Simulation summary

Ca2RhGaN in P4/mmm / DFT (r2SCAN) / volume per atom 18.9 Å3/atom
LuMgTi4Co6 in I4/mmm / PET-OMat-S (machine-learned potential) / volume per atom 14.0 Å3/atom
NbPdGe in I4mm / DFT (r2SCAN) / volume per atom 15.8 Å3/atom
In7N3Sb4 in R3 / hybrid DFT (HSE06) / volume per atom 24.4 Å3/atom
ScPdAgZn in F-43m / LAK / volume per atom 17.7 Å3/atom
Nb2CrMn in Fm-3m, -1% [001] uniaxial strain / PET-OMat-S (machine-learned potential) / volume per atom 14.6 Å3/atom
CsNaPH in P3m1, at 2 GPa / MACE-MPA-0+D3(BJ) (machine-learned potential) / volume per atom 22.9 Å3/atom
Na4AgF4Br in Cm / DFT (r2SCAN) / volume per atom 15.9 Å3/atom
C2BrNO in P-1 / r2SCAN+D3(BJ)-ATM / volume per atom 19.1 Å3/atom
Al2O3 in Pnma / DFT (PBEsol) (remark: doubtful: two programs disagree under PBEsol) / volume per atom 11.0 Å3/atom [lab value: Al2O3 (R-3c): volume 8.49 Å³/atom (298 K, diffraction)]
Mg2Cd3Se2Te3 in Imm2, under an applied pressure of 2 GPa / DFT (r2SCAN) / volume per atom 30.5 Å3/atom
HfPt5 in Cmmm / DFT (PBEsol) / volume per atom 15.6 Å3/atom
GaAlSeS in P3m1, -3% biaxial strain in the (0001) plane / rev-vdW-DF2 / volume per atom 22.5 Å3/atom
KSnSe3 in P-1 / DFT-LDA / volume per atom 29.4 Å3/atom
TaW4Ru in Cmm2 / DFT (r2SCAN) / volume per atom 15.8 Å3/atom
Mo2RhAl in Pmmm / DFT-LDA / volume per atom 14.2 Å3/atom
BiRhBr6 in C2 / rVV10 / volume per atom 31.3 Å3/atom
LiSO3F in C2/m, (001) biaxial strain, ε = -1.5% / rVV10 / volume per atom 12.4 Å3/atom [lab value: unstrained LiSO3F (C2/m): volume 13.50 Å³/atom (diffraction)]
Sc3WRu4 in P4/mmm / LAK / volume per atom 16.7 Å3/atom
RhPtZnSn in Pmmm / hybrid DFT (HSE06) / volume per atom 15.5 Å3/atom
TaNbB4 in Pmmm, periodic 1/1 multilayer / AM05 / volume per atom 9.0 Å3/atom
ZrTiTa10 in C2/m / DFT (PBEsol) / volume per atom 17.9 Å3/atom
HfZrMoCu in F-43m / DFT (r2SCAN) / volume per atom 17.7 Å3/atom
ScRuCo2C in P4/mmm / r2SCAN+rVV10 / volume per atom 11.7 Å3/atom
Zn4S2SeTe in Amm2 / PBEsol+D3(BJ) / volume per atom 21.4 Å3/atom
beta-PbO2 in P42/mnm, (110) biaxial strain, ε = +1.5% / DFT-LDA / volume per atom 13.9 Å3/atom [lab value: unstrained PbO2 (P42/mnm): volume 13.88 Å³/atom (diffraction)]
LaPdGe2Si in I4mm, (100) biaxial strain, ε = -1% / hybrid DFT (HSE06) / volume per atom 19.2 Å3/atom
LaScPt2Zn in I-4m2 / AM05 / volume per atom 20.3 Å3/atom
MgY2Ag in P4mm / N12 / volume per atom 25.0 Å3/atom
Ni2PdS4 in Cmmm, under an applied pressure of 6 GPa / DFT (r2SCAN) / volume per atom 14.7 Å3/atom
hexagonal HfB2 / LAK / volume per atom 10.0 Å3/atom [lab value: volume 9.90 Å³/atom (diffraction)]
Pd6AgAu3Sb2 in Cm / MS-PBEl (remark: doubtful: it relaxed to a cell whose proportions differ from the given one's by over 8%) / volume per atom 16.6 Å3/atom